Calculated properties

Task: estimate the HSE06@PBE result for LiPS3 (C2/m, monoclinic) (+2% axial strain in the [010] direction).
Answer: theoretical VBM–CBM gap 2.87 eV

Task: estimate the SevenNet-0 (machine-learned potential) result for TaNbN2 (P-62m).
Answer: elastic constant C44 145.6 GPa, Poisson's ratio from the Hill-averaged bulk and shear moduli 0.299, isotropic aggregate V_P 6.823 km s⁻¹, polycrystalline transverse sound velocity 3.654 km s⁻¹ and Debye temperature from elastic constants 546.0 K

Task: estimate the PBE0@PBE result for rock-salt RbH (Fm-3m).
Answer: theoretical VBM–CBM gap 4.56 eV
When RbH (Fm-3m) is measured, the optical gap is 4.91 eV (at an unstated temperature, by optical transmission).

Q: What does PBE+D3 give for ZnCu (P4mm, tetragonal) (at the lattice parameters of MgCu) (remark: doubtful)?
A: The electronic DOS in a window of about ±0.2 eV centered on the Fermi energy is 0.305 states/eV per atom.

Q: What does DFT (r2SCAN) give for KMgLaWO6 (F-43m, cubic)?
A: The theoretical minimum direct band gap is 3.090 eV.

Q: What does DFT-PBEsol give for Ta2TiVC4 (C2/m, monoclinic) (+2.4% [010] uniaxial strain, lateral dimensions fixed)?
A: The electronic DOS in a window of about ±0.2 eV centered on the Fermi energy is 0.425 states/eV per atom, the strain energy is 10.06 meV atom⁻¹ and the applied uniaxial stress (σ > 0 for tension) is 13.34 GPa.

Q: What does optB88-vdW give for β-GaAlO3 (remark: doubtful: it includes the strain energy of another functional's geometry)?
A: The E_f is -2.72 eV per atom.

Q: What does DFT (r2SCAN) give for HfTiSi2O8 (Immm)?
A: The V/N is 9.6 Å^3/atom.